First-principles data

Calculations on cubic Li$_{12}$N$_{2}$Cl$_{3}$F$_{3}$ (#230) (temperature: 300) with Boltzmann equation in PET-MAD, on a structure that the potential relaxed and DFT didn't yield an average lattice thermal conductivity at 300 K from the Boltzmann transport equation with a machine-learned potential of 1.58 W m⁻¹ K⁻¹, a phonon thermal conductivity in the direction of highest conductivity at 300 K from Boltzmann transport calculations with an ML potential of 1.58 W m⁻¹ K⁻¹, a min. principal κ$_{L}$ (300 K, BTE, MLIP) of 1.58 W m⁻¹ K⁻¹, a max-to-min anisotropy ratio of the phonon thermal conductivity at 300 K from BTE calculations with a machine-learned force field of 1.00, a κ$_{L}$,avg (300 K, isotopically pure, BTE, MLIP) of 1.58 W m⁻¹ K⁻¹ and a MLIP-BTE average phonon linewidth normalized by frequency at 300 K of 6.34 %.
Calculations on orthorhombic In$_{3}$AgCu$_{2}$Mg$_{8}$ (#65) with r2SCAN yield an elastic shear modulus of 22 GPa and an E of 57 GPa.
With r2SCAN+rVV10 with the gap of HSE06, with independent particles, we obtain for tetragonal Ba$_{2}$OSe (#129) an imaginary part of the film's refractive index at 193 nm of 1.32 and a film refractive index at 193 nm of 2.10.
With r2SCAN, from the Fermi surface, we obtain for orthorhombic Ac$_{2}$Te$_{3}$S$_{2}$ (#63) a mean intraband plasma frequency of 5.87 eV.
Calculations on LiCuS (R-3m) with r2SCAN+D4 yield a V/N of 14.2 Å3/atom.
Calculations on rhombohedral ScSbS$_{3}$ (#161) with r2SCANh yield a V/N of 24.8 Å3/atom.
With r2SCAN, we obtain for hexagonal BiSn$_{2}$Ir$_{3}$ (#189) a ΔE$_{f}$ of -0.09 eV atom⁻¹.
Calculations on 2H-tantalum disulfide with vdW-DF3-opt2 yield a ΔE$_{f}$ of -1.14 eV atom⁻¹. As measured, it has a formation enthalpy of -354 kJ/mol, or -1.223 eV/atom (powder, Kubaschewski's thermochemical tables).